First-principles data

According to r2SCAN meta-GGA, the (010) surface of CdHg2Zn2Se5 (space group Imm2) (4.2 Å film) has a calculated smallest direct gap of 1.660 eV.

According to HSEsol, Al2In2PSb3(010) (space group No. 8) (8.7 Å thick layer) has a calculated smallest direct gap of 1.797 eV.

According to HSE12s, Cl6Cs2Se(110) (space group No. 225) (3.6 Å thick layer) has a calculated smallest direct gap of 3.977 eV.

At the DFT (PBEsol) level, O4TiZr(100) (space group No. 113) (11.8 Å thick layer) shows a calculated smallest direct gap of 2.645 eV. Experiment gives bulk O4TiZr (alloy, Pbcn) a band gap of 3.65 eV (diffuse reflectance at room temperature).

According to HSE06 hybrid DFT, B4P2AsSb (space group R3m) has a calculated smallest direct gap of 2.356 eV and a mh* (harmonic average over directions) of 0.290 m_0.

According to SOGGA, S6Sn5 (space group No. 12) has a calculated smallest direct gap of 0.476 eV.

According to DFT-LDA, AlMnSi (space group No. 62) has a calculated smallest direct gap of 0.728 eV.

At the optPBE-vdW level, the (100) surface of CdZnSe2 (space group Pmn21) (4.1 Å film) shows a calculated smallest direct gap of 2.174 eV. Measurements on bulk CdZnSe2 (alloy, F-43m) find a band gap of 2.1 eV (experimental value quoted from Adachi's 2009 compilation).